First-principles data

LDA predicts that C8Rb [P6/mmm] has a volume per atom of 13 A^3/atom.
PBE gives a (110) film of ordered Mg0.5Zn0.5O (~8 Å thick ({100} of the parent cubic lattice)) a calculated band gap Eg of 1.3 eV.
When Al (phase not stated) is measured, the work function is 4.2 eV (mean of literature values). PBE predicts that the (10-10) face of hexagonal close-packed Al (t_film = 7.4 Å) has a work function φ of 4.2 eV.
HSE06@PBE predicts that the (010) face of GeHfO4 [P2_1/m] (t_film = 3.9 Å) has a calculated direct gap Eg,dir of 6.304 eV.
vdW-DF predicts that the (010) surface of RuCoNi [P21/m] (3.8 Å film) has a density of states within about 0.2 eV of the Fermi energy of 1.731 states/eV per atom, an electron spin polarization in an energy window around EF of -14.66 % and a maximum site-projected spin moment of 1.459 μ_B.
PBEsol predicts that Ge-site As (AsGe) (site 3 of 4) in C3Ge4Si3 [Cm] (site fraction 1/12) has an a of 5.932 Å, a lattice parameter b of 3.423 Å, a c-axis length of 14.90 Å, an average distance from the dopant site to its 4 nearest neighbors of 2.135 Å and a ΔV/V (per-atom volumes) of 2.129 %.
r²SCAN predicts that Hf6CoNi3Si6 [Cm] has a calculated band gap Eg of 0.0 eV.
In the lab, NiGe (Pnma) shows a = 5.4, b = 3.45, c = 5.85 Å (powder, X-ray diffraction, on the paper's own axes). PBEsol gives orthorhombic NiGe [Pnma] an a of 5.294 Å, a lattice parameter b of 3.465 Å, a c-axis length of 5.722 Å, a ρ of 8.309 g/cm³, an average nearest-neighbor distance ⟨dNN⟩ of 2.324 Å and a shortest nearest-neighbor distance of 2.324 Å.